Simulation summary

Q: What does PBEsol give for Be (space group P63/mmc) (-2.4% uniaxial strain along [0001]) (remark: doubtful)?
A: The ρ_ab (phonon-limited, 300 K) is 3.060 μΩ cm.
In experiments on unstrained Be (α, hcp, P63/mmc), the resistivity is 3.13 μΩ cm (in the basal plane, 298 K).

Q: What does PBEsol give for HfTiSi₂ (space group #123)?
A: The ρ_ab (phonon-limited, 300 K) is 56.90 μΩ cm, the phonon-limited resistivity along the c axis at 300 K is 53.21 μΩ cm, the λ_ep is 0.301 and the average distance an electron travels between collisions at 300 K is 8.445 nm.

Task: estimate the r2SCAN result for MoVC₂ (space group #164).
Answer: ρ_ab (phonon-limited, 300 K) 46.17 μΩ cm, phonon-limited resistivity along the c axis at 300 K 44.66 μΩ cm, λ_ep 1.032 and average distance an electron travels between collisions at 300 K 1.824 nm

Task: estimate the r2SCAN result for D022 TaAl3 (space group I4/mmm) (remark: doubtful).
Answer: ρ_ab (phonon-limited, 300 K) 22.66 μΩ cm, phonon-limited resistivity along the c axis at 300 K 23.73 μΩ cm, λ_ep 0.107 and average distance an electron travels between collisions at 300 K 34.13 nm
Experimentally, it has a resistivity of 141.9 μΩ cm.

Q: What does PBEsol give for rock-salt TaC (space group Fm-3m) (+1.2% uniaxial strain along [001])?
A: The ρ_ab (phonon-limited, 300 K) is 14.88 μΩ cm, the phonon-limited resistivity along the c axis at 300 K is 18.24 μΩ cm, the λ_ep is 0.795 and the average distance an electron travels between collisions at 300 K is 4.524 nm.
In the lab, unstrained TaC (fcc, Fm-3m) shows a resistivity of 30 μΩ cm (pyrolytic deposit) and a resistivity of 30 μΩ cm (293 K). In the lab, unstrained TaC (rock salt, Fm-3m) shows an electron–phonon coupling constant of 0.65 (powder, by McMillan's formula, specific heat and Tc with McMillan formula).

Task: estimate the PBEsol result for 9R elemental lithium.
Answer: ρ_ab (phonon-limited, 300 K) 10.44 μΩ cm, phonon-limited resistivity along the c axis at 300 K 9.623 μΩ cm, λ_ep 0.378 and average distance an electron travels between collisions at 300 K 10.25 nm
In experiments on Li (Im-3m), the resistivity is 9.3 μΩ cm (293 K) and the resistivity is 9.28 μΩ cm (polycrystal, 293 K, handbook value). In experiments on Li (phase not stated), the electron–phonon coupling constant is 0.25 (point-contact (transport-like) lambda, free-electron model, point-contact spectroscopy).

Q: What does PBEsol give for MoRu₃ (space group #187)?
A: The ρ_ab (phonon-limited, 300 K) is 14.57 μΩ cm, the phonon-limited resistivity along the c axis at 300 K is 19.45 μΩ cm, the λ_ep is 0.733 and the average distance an electron travels between collisions at 300 K is 4.405 nm.

Q: What does r2SCAN give for In (space group I4/mmm) (at 2 GPa) (remark: doubtful: it relaxed to a cell whose proportions differ from the given one's by over 8%)?
A: The ρ_ab (phonon-limited, 300 K) is 8.140 μΩ cm, the phonon-limited resistivity along the c axis at 300 K is 7.505 μΩ cm, the λ_ep is 0.980 and the average distance an electron travels between collisions at 300 K is 9.410 nm.
In the lab, In (I4/mmm) at ambient pressure shows a resistivity of 8.33 μΩ cm (in the basal plane, 298 K) and an electron–phonon coupling constant of 0.8 (recommended thermodynamic lambda). In the lab, In (tetragonal, I4/mmm) at ambient pressure shows a resistivity of 8 μΩ cm (single crystal, along c, 298 K).

Q: What does PBEsol give for ZrMoC (space group #109)?
A: The ρ_ab (phonon-limited, 300 K) is 75.72 μΩ cm, the phonon-limited resistivity along the c axis at 300 K is 123.4 μΩ cm, the λ_ep is 0.586 and the average distance an electron travels between collisions at 300 K is 2.504 nm.

Task: estimate the PBEsol result for NiSi2 (space group Fm-3m) (-2.25% uniaxial strain along [001], other dimensions held).
Answer: ρ_ab (phonon-limited, 300 K) 10.85 μΩ cm, phonon-limited resistivity along the c axis at 300 K 11.68 μΩ cm, λ_ep 0.263 and average distance an electron travels between collisions at 300 K 13.87 nm
Experimentally, unstrained NiSi2 (Fm-3m) has a resistivity of 50 μΩ cm (approximate value, silicide formed at 750 C) and a resistivity of 50 μΩ cm (295 K).

Task: estimate the r2SCAN result for AlNbC₂ (space group #166).
Answer: ρ_ab (phonon-limited, 300 K) 35.44 μΩ cm, phonon-limited resistivity along the c axis at 300 K 56.20 μΩ cm, λ_ep 0.781 and average distance an electron travels between collisions at 300 K 5.410 nm

Q: What does PBEsol give for Ta₂TiCN₂ (space group #187) (remark: doubtful)?
A: The ρ_ab (phonon-limited, 300 K) is 27.11 μΩ cm.

Task: estimate the PBEsol result for AlRu (space group #194) (fixed AlCu cell).
Answer: ρ_ab (phonon-limited, 300 K) 21.73 μΩ cm, phonon-limited resistivity along the c axis at 300 K 4.396 μΩ cm, λ_ep 0.372 and average distance an electron travels between collisions at 300 K 6.832 nm
In the lab, unstrained AlRu (Pm-3m) shows a resistivity of 14.3 μΩ cm (polycrystal, 300 K, van der Pauw).

Task: estimate the r2SCAN result for WMoCAl (space group #156).
Answer: ρ_ab (phonon-limited, 300 K) 29.58 μΩ cm, phonon-limited resistivity along the c axis at 300 K 90.60 μΩ cm, λ_ep 0.722 and average distance an electron travels between collisions at 300 K 4.058 nm

Task: estimate the PBEsol result for kotulskite (palladium monotelluride) (space group #194) (biaxially strained by +1.5% in the (0001) plane, cell otherwise fixed).
Answer: ρ_ab (phonon-limited, 300 K) 26.33 μΩ cm, phonon-limited resistivity along the c axis at 300 K 18.52 μΩ cm, λ_ep 0.675 and average distance an electron travels between collisions at 300 K 5.190 nm
When unstrained PdTe (NiAs-type hexagonal, P63/mmc) is measured, the resistivity is 61.7 μΩ cm (single crystal, 300 K, four-probe resistivity). When unstrained PdTe (P63/mmc) is measured, the electron–phonon coupling constant is 0.7 (polycrystal, by McMillan's formula, McMillan formula from Tc and a Debye temperature of 200 K).

Q: What does PBEsol give for D022 titanium trialuminide?
A: The ρ_ab (phonon-limited, 300 K) is 9.679 μΩ cm and the average distance an electron travels between collisions at 300 K is 15.40 nm.
When TiAl3 (I4/mmm) is measured, the resistivity is 20 μΩ cm (film, approximate value).

Task: estimate the PBEsol result for anti-NiAs-type niobium(III) nitride.
Answer: ρ_ab (phonon-limited, 300 K) 15.86 μΩ cm, phonon-limited resistivity along the c axis at 300 K 12.97 μΩ cm, λ_ep 0.187 and average distance an electron travels between collisions at 300 K 15.46 nm
Measurements on NbN (phase not stated) find a resistivity of 58 μΩ cm, a resistivity of 78 μΩ cm and an electron–phonon coupling constant of 0.95 (femtosecond pump-probe reflectivity).

Task: estimate the PBEsol result for TiNb₂N₃ (space group #187) (fixed TiW₂N₃ cell).
Answer: ρ_ab (phonon-limited, 300 K) 20.00 μΩ cm, phonon-limited resistivity along the c axis at 300 K 94.62 μΩ cm, λ_ep 0.239 and average distance an electron travels between collisions at 300 K 9.044 nm

Q: What does r2SCAN give for BaSi₂ (barium silicide) (space group #164) (fixed CaSi₂ cell)?
A: The ρ_ab (phonon-limited, 300 K) is 18.89 μΩ cm, the phonon-limited resistivity along the c axis at 300 K is 43.66 μΩ cm, the λ_ep is 0.483 and the average distance an electron travels between collisions at 300 K is 8.180 nm.

Task: estimate the PBEsol result for δ-AuSn (space group P63/mmc).
Answer: ρ_ab (phonon-limited, 300 K) 9.949 μΩ cm, phonon-limited resistivity along the c axis at 300 K 13.95 μΩ cm, λ_ep 0.491 and average distance an electron travels between collisions at 300 K 10.44 nm
Experimentally, it has a resistivity of 8 μΩ cm (298 K) and a resistivity of 11.1 μΩ cm (298 K).

Task: estimate the r2SCAN result for NiAs-type nickel sulphide.
Answer: ρ_ab (phonon-limited, 300 K) 55.34 μΩ cm, phonon-limited resistivity along the c axis at 300 K 29.36 μΩ cm, λ_ep 0.718 and average distance an electron travels between collisions at 300 K 3.171 nm

Task: estimate the PBEsol result for L12 ZrIr3 (space group Pm-3m) (+3% biaxial strain in the (001) plane).
Answer: ρ_ab (phonon-limited, 300 K) 11.37 μΩ cm, phonon-limited resistivity along the c axis at 300 K 10.72 μΩ cm, λ_ep 0.381 and average distance an electron travels between collisions at 300 K 9.089 nm

Task: estimate the PBEsol result for Ag (metallic silver) (space group #225) ((001) plane strained biaxially by +0.75%).
Answer: ρ_ab (phonon-limited, 300 K) 1.662 μΩ cm, phonon-limited resistivity along the c axis at 300 K 1.661 μΩ cm, λ_ep 0.123 and average distance an electron travels between collisions at 300 K 52.02 nm
Measurements on unstrained Ag (Fm-3m) find a resistivity of 1.59 μΩ cm (bulk), a resistivity of 1.6 μΩ cm (bulk) and an electron–phonon coupling constant of 0.13 (recommended thermodynamic lambda).

Q: What does r2SCAN give for L10 TiGa (space group P4/mmm)?
A: The ρ_ab (phonon-limited, 300 K) is 12.35 μΩ cm, the phonon-limited resistivity along the c axis at 300 K is 26.99 μΩ cm, the λ_ep is 0.343 and the average distance an electron travels between collisions at 300 K is 7.190 nm.

Q: What does PBEsol give for Ti₂WAl₅ (space group #123)?
A: The ρ_ab (phonon-limited, 300 K) is 27.95 μΩ cm, the phonon-limited resistivity along the c axis at 300 K is 53.10 μΩ cm and the average distance an electron travels between collisions at 300 K is 5.731 nm.

Q: What does PBEsol give for TiGeSb (space group #129)?
A: The ρ_ab (phonon-limited, 300 K) is 16.13 μΩ cm, the phonon-limited resistivity along the c axis at 300 K is 60.62 μΩ cm, the λ_ep is 0.286 and the average distance an electron travels between collisions at 300 K is 8.633 nm.

Q: What does PBEsol give for NiAs-type nickel monotelluride?
A: The ρ_ab (phonon-limited, 300 K) is 18.05 μΩ cm, the phonon-limited resistivity along the c axis at 300 K is 13.43 μΩ cm, the λ_ep is 0.484 and the average distance an electron travels between collisions at 300 K is 6.068 nm.

Task: estimate the PBEsol result for Ta (elemental tantalum) (space group #229) ((001) plane strained biaxially by +2%).
Answer: ρ_ab (phonon-limited, 300 K) 14.39 μΩ cm, phonon-limited resistivity along the c axis at 300 K 13.03 μΩ cm, λ_ep 0.996 and average distance an electron travels between collisions at 300 K 3.411 nm
Measurements on unstrained Ta (Im-3m) find a resistivity of 13 μΩ cm (293 K) and an electron–phonon coupling constant of 0.69 (tunnelling). Measurements on unstrained Ta (bcc, Im-3m) find a resistivity of 13 μΩ cm (298 K).

Q: What does r2SCAN give for HfMoCP (space group #156)?
A: The ρ_ab (phonon-limited, 300 K) is 49.58 μΩ cm, the phonon-limited resistivity along the c axis at 300 K is 419.9 μΩ cm, the λ_ep is 0.580 and the average distance an electron travels between collisions at 300 K is 2.641 nm.

Task: estimate the PBEsol result for TiCd (space group #129) ((001) plane strained biaxially by +3%).
Answer: ρ_ab (phonon-limited, 300 K) 36.43 μΩ cm, phonon-limited resistivity along the c axis at 300 K 38.29 μΩ cm, λ_ep 0.578 and average distance an electron travels between collisions at 300 K 5.571 nm

Task: estimate the r2SCAN result for D022 niobium trialuminide (space group #139) (remark: doubtful).
Answer: ρ_ab (phonon-limited, 300 K) 22.46 μΩ cm, phonon-limited resistivity along the c axis at 300 K 20.53 μΩ cm, λ_ep 0.067 and average distance an electron travels between collisions at 300 K 49.41 nm

Task: estimate the PBEsol result for TiW₂ (space group #164).
Answer: ρ_ab (phonon-limited, 300 K) 14.03 μΩ cm, phonon-limited resistivity along the c axis at 300 K 15.25 μΩ cm, λ_ep 0.463 and average distance an electron travels between collisions at 300 K 5.492 nm